Computed values

DFT-r2SCAN gives the (110) surface of HfMnN2 (space group No. 33) a surface energy γ of 1.63 J m-2.

DFT-r2SCAN predicts that RhPO4 (space group Cmcm) has a cell volume per atom of 10.6 Å3/atom.

r2SCAN+rVV10 predicts that Hg4EuP12Te (space group No. 174) has a calculated E_gap of 0.00 eV.

r2SCAN+D4 gives Ga13Sb12Se13 (space group No. 143) a formation enthalpy of -0.42 eV per atom.

DFT-r2SCAN predicts that the (110) surface of Ni7Co (space group No. 225) has a surface energy γ of 2.55 J m-2.

DFT-r2SCAN gives the (100) surface of cubic V2AlO4 a surface energy γ of 1.96 J m-2.

DFT-r2SCAN gives YCa3LiO5 (space group No. 5) a formation enthalpy of -3.17 eV per atom.

DFT-r2SCAN predicts that Hf2N2IBr (space group No. 11) has a formation enthalpy of -1.79 eV per atom.

DFT-r2SCAN predicts that a neutral Pd vacancy defect in Tl3Pd5 (space group No. 164) has a net magnetic moment of the vacancy supercell relative to the pristine supercell of 0.00 μ_B.

DD-RSH-CAM with spin-orbit coupling gives HfBaN2 (space group No. 33) a calculated E_gap of 3.44 eV. In the lab, HfBaN2 (P4/nmm) shows a band gap of 2.17 eV (polycrystal, optical absorption edge).

DFT-r2SCAN gives HfTaRu2 (space group Fm-3m) (remark: the magnetic order is undecided) a maximum on-site magnetic moment of 0.20 μ_B, a μ0M of 0.06 T, a magnitude of the spin polarisation P at the Fermi energy of 41 % and a ferromagnetic stabilization energy relative to the lowest competing magnetic order of 0.0 meV per magnetic atom.

HSEsol gives Sr4Th3Sn2As8 (space group P-3m1) a formation enthalpy of -1.26 eV per atom.

r2SCAN+rVV10 predicts that CrGa2Te4 (space group No. 164) has an exfoliation energy per unit area of 18.3 meV/Å^2 and an exfoliation energy per unit area without the van der Waals term of 4.8 meV/Å^2.

DFT-r2SCAN predicts that Zr4GaN4 (space group No. 63) has a density of 6.97 g cm⁻³, a formation energy ΔEcp relative to the most competing phases of 80 meV atom⁻¹, an E_coh of 6.63 eV per atom and a density of states at the Fermi level of 0.33 per eV per atom.

DFT-r2SCAN predicts that BaF2 (barium fluoride) (space group No. 189) has a cell volume per atom of 17.8 Å3/atom. As measured, BaF2 (Fm-3m) has a volume of 19.86 Å³/atom (diffraction).

the study of adsorption in BEEF-vdW (on RPBE's structures) gives the (0001) surface of Ni6Ag3Cd2In13 (space group P3m1) (slab: large) a BEEF-vdW ensemble uncertainty in the C adsorption energy of 0.30 eV, a BEEF-vdW ensemble spread in ΔE_ads(CH3) of 0.12 eV and a BEEF-vdW ensemble spread of the difference between the C* and CH3* binding energies of 0.24 eV.

DFT-r2SCAN predicts that AlGa3Sm4Sr4O16 (space group No. 5) has a formation enthalpy of -3.08 eV per atom.

derived from HSE06, and from the study of a defect (r2SCAN, against HSE06's band edges) predicts that a H interstitial defect in Sc3O4F (space group No. 9) has a formation energy of H⁺ with the Fermi level at the H donor level of 1.90 eV.

DFT-r2SCAN predicts that Li7Nb9O18 (space group Cm) has a cell volume per atom of 10.5 Å3/atom.

r2SCAN+rVV10 gives AlCsTe2 (space group No. 122) a net magnetic moment μ of 0.00 μB per atom.

DFT (LDA) gives the (10-11) surface of ReW3Zr2 (space group No. 166) a surface energy γ of 3.38 J m-2.

DFT-r2SCAN gives Pt2CsGe2 (space group No. 74) a bulk modulus of 40 GPa.

DFT-r2SCAN predicts that Ti3WO14P2 (space group No. 1) has a formation enthalpy of -2.76 eV per atom.

DFT-r2SCAN predicts that the (310) surface of Al3Sr2O6 (space group No. 217) (remark: may be polar) has a surface energy γ of 1.17 J m-2.

r2SCAN+rVV10 gives LiAlTe2 (space group Pna21) a cell volume per atom of 29.8 Å3/atom.

r2SCAN+rVV10 gives α-Hg3S2Cl2 (space group No. 199) a hydrogenic donor ionization energy ED of 41.9 meV, an orbit radius of a donor electron in the hydrogenic model of 14.1 Å and an effective static dielectric constant seen by a point charge of 12.7.

DFT-r2SCAN predicts that Cu2WMoO8 (space group P1) has a modulus of rigidity (G) of 55 GPa and a Young's modulus of 143 GPa.

DFT-r2SCAN gives MoTa2Si (space group No. 86) a bulk modulus of 217 GPa.

HSE06, as a correction to r2SCAN+rVV10 gives the (001) surface of MgLi3Cs4SbTe3 (space group No. 129) an ionisation potential at the HSE06 level of 1.89 eV and a depth of the HSE06 conduction band edge below the vacuum level at the most stable surface of 0.47 eV.

DFT-r2SCAN gives the (110) surface of Ru2MnTa (space group No. 225) a vacuum work function of 4.65 eV.

DFT-r2SCAN predicts that the (130) surface of Al2BeSiO6 (space group No. 64) has a surface energy γ of 1.58 J m-2.

r2SCAN+rVV10 gives the (0001) surface of Ba2PF (space group No. 166) (atoms: as cut) an ionization energy (IE) calculated with a semilocal XC functional of 3.81 eV and an electron affinity (semilocal DFT) of 2.54 eV.